Calculated properties

Ag2 S3 Zr1 (#12) by r2SCAN meta-GGA → electron effective mass along the b axis 0.82 m_e, m_e* at 2° from a 2.2 m_e, electron effective mass at 2° from the normal to the ab plane 5.5 m_e
alpha-Ga2O3 (R-3c) by r2SCAN meta-GGA → m_e* (∥ ab) 0.26 m_e, electron effective mass along c 0.26 m_e [observed: Ga2O3 (alpha (corundum, rhombohedral), R-3c): electron mass 0.297 m_e (film, in the basal plane, infrared ellipsometry), electron mass 0.316 m_e (film, along c, infrared ellipsometry)]
ZnScInSe3 (P21/m) by r2SCAN+rVV10 → electron effective mass along the b axis 0.51 m_e, electron mass 2° off the [10−1] direction 0.62 m_e, electron mass 19° off the [101] direction 2.2 m_e
Fe2 O8 Pa1 W1 (#119) by r2SCAN+U → m_e* (∥ ab) 4.5 m_e, electron effective mass along c 3.1 m_e
Cr2 Cs1 O8 Pm1 (#164) by r2SCAN meta-GGA → m_e* (∥ ab) 1.5 m_e, electron effective mass along c 4.6 m_e
C6H6Br2Cl2CuN4 (#14) by r2SCAN+rVV10 → electron mass 7° off the [101] direction 3.0 m_e, m_e* at 25° from a 11 m_e, electron effective mass along the b axis 36 m_e
Ag3 F6 Sr1 (#65) by r2SCAN meta-GGA → m_e*[100] 11 m_e, electron effective mass along the b axis 18 m_e
C14H16N8O4Pt (#2) by r2SCAN+rVV10 → effective mass m_n* for electrons 5° away from the c axis 2.6 m_e, electron eff. mass (18° off the (100) normal) 30 m_e
At1 K2 O6 Rb3 (#12) by r2SCAN meta-GGA → electron effective mass at 9° from the normal to the ab plane 0.68 m_e, m_e* at 9° from a 0.78 m_e, electron effective mass along the b axis 0.83 m_e
Ba1 La2 Mn1 S5 (#140) by r2SCAN meta-GGA → m_e* (∥ ab) 0.50 m_e, electron effective mass along c 1.1 m_e
Cs1 Ge1 Pu1 S4 (#2) by r2SCAN+rVV10 → electron mass 8° off the [1−10] direction 4.8 m_e, electron mass 6° off the [110] direction 37 m_e
Br4 F2 Tl2 U1 (#12) by r2SCAN+U → electron mass 15° off the [10−1] direction 33 m_e, electron effective mass along the b axis 44 m_e
KCrSe2 (R-3m) by r2SCAN meta-GGA → m_e* (∥ ab) 0.43 m_e, electron effective mass along c 0.87 m_e
Cl4 Mo1 (#162) by r2SCAN+U+rVV10 → m_e* (∥ ab) 9.4 m_e, electron effective mass along c 43 m_e
M-type GdTaO4 (#15) by r2SCAN meta-GGA → effective mass m_n* for electrons 21° away from the c axis 1.4 m_e, electron eff. mass (21° off the (100) normal) 2.5 m_e, electron effective mass along the b axis 2.8 m_e
Ga1 Li1 Na2 P2 (#64) by r2SCAN meta-GGA → electron effective mass along the b axis 0.81 m_e, electron effective mass along c 0.84 m_e, m_e*[100] 0.91 m_e